Computed values

1. B1 FNa, (111) biaxial strain, ε = +1.5%: LDA V/N 11.4 Å^3/atom; vs expt.: unstrained FNa (Fm-3m): volume = 12.49 Å³/atom (341 K, diffraction)
2. orthorhombic Co11HfY (Imm2, #44): PBEsol V/N 12.2 Å^3/atom
3. HfWS5 (I4mm): PBE V/N 35.0 Å^3/atom
4. OZn, (0001) biaxial strain, ε = +0.75%: MACE-MPA-0 (machine-learned potential) V/N 12.5 Å^3/atom; vs expt.: unstrained OZn (P63mc): volume = 11.80 Å³/atom (diffraction)
5. InTe-I, uniaxial strain ∥ [110]: -0.75%: PET-OMAD-S (machine-learned potential) V/N 30.4 Å^3/atom; vs expt.: unstrained InTe (Fm-3m): volume = 29.22 Å³/atom (diffraction)
6. monoclinic ordered Sc0.5Ga0.125Al0.375N (Pm, #6), uniaxial strain ∥ [100]: -2%: PET-OMAD-S (machine-learned potential) V/N 9.8 Å^3/atom
7. trigonal Cd6S3SeTe2 (P3m1, #156), uniaxial strain ∥ [11-20]: -0.75%: PBEsol V/N 28.3 Å^3/atom
8. demicheleite-(Br) (BiBrS), uniaxial strain ∥ [010]: +2.25%: PBE+D3(BJ) V/N 26.9 Å^3/atom; vs expt.: unstrained BiBrS (Pnma): volume = 26.00 Å³/atom (diffraction)
9. O3-CrKO2: PET-OMat-S (machine-learned potential) (remark: not the ground state) V/N 12.7 Å^3/atom; vs expt.: volume = 11.97 Å³/atom (diffraction)
10. cubic ordered GaSb0.25As0.75 (P-43m, #215): GFN1-xTB (tight binding) V/N 25.3 Å^3/atom
11. TaSnC2 (P63mc), at 5 GPa: PET-OMAD-S (machine-learned potential) V/N 14.5 Å^3/atom
12. Hf2ZrTiS8 (P2/m): LDA V/N 19.9 Å^3/atom